| crystal | symmetry | case | functional | remark | result | experiment |
|---|---|---|---|---|---|---|
| KPa<sub>2</sub>ScP<sub>4</sub> | No. 166 | - | r2SCAN | - | shear modulus 36 GPa; Young's modulus 90 GPa | - |
| Ti<sub>4</sub>VC<sub>5</sub> | No. 87 | - | r2SCAN | - | density 5.10 g/cm³; energy above competing phases 12 meV/atom; cohesive energy 7.03 eV/atom; states at Fermi level 0.26 per eV per atom | - |
| PbS | No. 2 | - | r2SCAN+rVV10 | - | bulk modulus 40 GPa | PbS (galena, Fm-3m): bulk modulus = 52.88 GPa (298 K) |
| Na<sub>2</sub>DyReO<sub>6</sub> | No. 14 | - | HSE06 | 4f levels left out | calculated least direct gap 3.20 eV | - |
| GaBO<sub>3</sub> | No. 15 | - | r2SCAN | - | energy of formation -2.25 eV per atom | - |
| PtTlSb(100) slab | No. 216 | - | r2SCAN+rVV10 | - | surface energy 0.63 J/m² | - |
| CuPt-ordered In<sub>0.5</sub>Ga<sub>0.5</sub>As | - | - | HSE06 | - | calculated band gap 0.43 eV | In0.5Ga0.5As (alloy, F-43m): band gap = 0.75 eV |
| HgGaSbTe | No. 160 | - | r2SCAN+rVV10 | - | calculated band gap 0.00 eV | - |
| La<sub>3</sub>Lu<sub>2</sub>Ga<sub>3</sub>O<sub>12</sub> | No. 230 | - | HSE06 | - | calculated band gap 4.76 eV | - |
| Lu<sub>2</sub>O<sub>2</sub>Se | No. 194 | - | r2SCAN+rVV10 | - | shear modulus 74 GPa; Young's modulus 186 GPa | - |
| Ni5As4S2 | P-3m1 | - | r2SCAN | - | bulk modulus 73 GPa | - |
| ZrBr<sub>2</sub> | No. 194 | - | HSE06+D3 | - | net moment 0.00 μB per atom | - |
| Cu2HgSnTe4 | I-42m | - | r2SCAN | - | calculated band gap 0.00 eV | - |
| Ag<sub>5</sub>AlSn<sub>2</sub> | No. 25 | - | r2SCAN | - | volume 18.9 Å³ per atom | - |
| Fe<sub>3</sub>GaB<sub>4</sub> | No. 47 | - | r2SCAN | - | density 6.78 g/cm³; energy above competing phases 122 meV/atom; cohesive energy 5.28 eV/atom; states at Fermi level 0.28 per eV per atom | - |
| LiYO<sub>2</sub> | No. 166 | - | r2SCAN | - | volume 15.0 Å³ per atom | LiYO2 (P21/c): volume = 12.87 Å³/atom (diffraction) |
| Tl4GeS3 | P21/m | - | vdW-DF3-opt2 | - | density 7.04 g/cm³; energy above competing phases 82 meV/atom | - |
| Mn<sub>2</sub>Co<sub>3</sub>Sb<sub>2</sub> | No. 160 | - | r2SCAN | - | density 8.69 g/cm³; energy above competing phases 27 meV/atom; cohesive energy 3.82 eV/atom; states at Fermi level 0.30 per eV per atom | - |
| GaAlTe<sub>3</sub> | No. 8 | - | HSE06 | - | volume 32.5 Å³ per atom | - |
| Ba<sub>6</sub>Sc<sub>2</sub>Te<sub>3</sub>O<sub>18</sub> | No. 71 | - | r2SCAN | - | density 6.28 g/cm³; energy above competing phases -50 meV/atom; cohesive energy 5.33 eV/atom | - |
| Mg2Hf3Se8 | P213 | (100) surface | r2SCAN+rVV10 | - | surface energy 0.45 J/m² | - |
| NiAu<sub>2</sub>In<sub>6</sub> | No. 164 | - | r2SCAN | - | density 9.52 g/cm³; energy above competing phases -2 meV/atom; cohesive energy 3.14 eV/atom; states at Fermi level 0.32 per eV per atom | - |
| ilmenite MgSnO<sub>3</sub> | - | - | QSGW with the vertex | - | band gap by QSGW with the vertex 6.07 eV; least direct gap by QSGW with the vertex 6.28 eV | MgSnO3 (phase not stated): optical gap = 3.38 eV (film, direct allowed, spray-deposited from 1:1 Mg:Sn solution, annealed at 500 C, Tauc plot) |
| NaAg<sub>3</sub>Ge<sub>2</sub>O<sub>6</sub> | No. 182 | - | a fit to the RPA's screening (on r2SCAN's bands) | - | inverse range of the screening 1.39 Å⁻¹ | - |
| SrCrO<sub>3</sub> | No. 123 | - | r2SCAN+U | - | energy of formation -2.63 eV per atom | - |
| Fe<sub>15</sub>O<sub>16</sub> | No. 2 | - | r2SCAN+U+rVV10 | - | density 5.60 g/cm³; energy above competing phases 31 meV/atom | - |
| ordered SnTe<sub>0.5</sub>Se<sub>0.5</sub> | No. 26 | - | r2SCAN | - | net moment 0.00 μB per atom | - |
| CoTi<sub>3</sub>O<sub>7</sub> | No. 2 | - | r2SCAN | - | volume 10.4 Å³ per atom | - |
| Ti<sub>3</sub>MoC<sub>4</sub>(10-12) slab | No. 194 | - | r2SCAN | - | surface energy 2.92 J/m² | - |
| MgTi<sub>8</sub>O<sub>6</sub>(001) slab | No. 10 | - | r2SCAN | - | work function 4.35 eV | - |
| SrLa2Y5NiBi6S2 | R3m | - | r2SCAN+rVV10 | - | energy above competing phases 43 meV/atom; states at Fermi level 0.19 per eV per atom | - |
| SrCu2Si | Pmmn | (102) surface | r2SCAN | - | surface energy 1.01 J/m² | - |